DFT results

[PBEsol] NbCo2Cu [Fm-3m], -0.75% biaxial strain in the (001) plane: calculated E_gap = 0.00 eV
[PBEsol] Al3N2P [I-4m2] (remark: without LO-TO splitting): highest phonon wavenumber at q = 0 (without LO–TO splitting) = 645 cm-1
[PBEsol] InB3N4 [P-43m]: calculated E_gap = 3.39 eV
[PBEsol] ordered Sc0.25In0.5Al0.25N [R-3m], at 8 gigapascals: lowest Γ-point phonon frequency excluding acoustic modes (imaginary reported as negative) = 101.0 cm-1, average κL at 300 K = 10.86 W/(m K), 300 K lattice thermal conductivity (LTC) transverse to the c axis = 11.81 W/(m K), lattice thermal conductivity in the c direction at 300 K = 8.956 W/(m K), average κL at 300 K (isotopically pure) = 10.87 W/(m K)
[HSE06] Al7P2Sb5 [R3m]: calculated minimum direct band gap = 0.918 eV
[PET-OMAD-S (machine-learned potential)] RbSr3ZnPAs2 [Pmm2]: lowest Γ-point phonon frequency excluding acoustic modes (imaginary reported as negative) = -40.99 cm-1
[SevenNet-l3i5 (machine-learned potential)] BaLa2ZrO6 (barium lanthanum zirconium oxide) [R3]: Hill-averaged shear modulus GH = 36.92 GPa, isotropic Young's modulus in the Voigt–Reuss–Hill (VRH) scheme = 98.70 GPa, elastic stiffness constant C11 = 187.4 GPa, elastic stiffness constant C12 = 105.9 GPa, elastic stiffness constant C13 = 61.73 GPa, elastic stiffness constant C33 = 118.4 GPa
[r²SCANh] ScVO4 [P2/c]: calculated E_gap = 3.08 eV [measured: ScVO4 (I41/amd): optical gap = 3.49 eV (77 K, lowest band of the luminescence excitation spectrum)]
[PBEsol] BSi2As [I-42d]: lowest Γ-point phonon frequency excluding acoustic modes (imaginary reported as negative) = 142.9 cm-1
[HSE12s] intermetallic LiNbRhGa [F-43m]: calculated E_gap = 0.99 eV
[SG4] ordered Cd0.25Hg0.5Zn0.25Te [I-4]: cell volume per atom = 32.6 A^3/atom
[PBEsol] LaTiTaO6 (lanthanum titanium tantalum oxide) [P-31c], (0001)-plane biaxial strain: +0.5%: mean high-frequency relative permittivity = 4.999, polarization-averaged long-wavelength refractive index = 2.236, ne − no = -0.240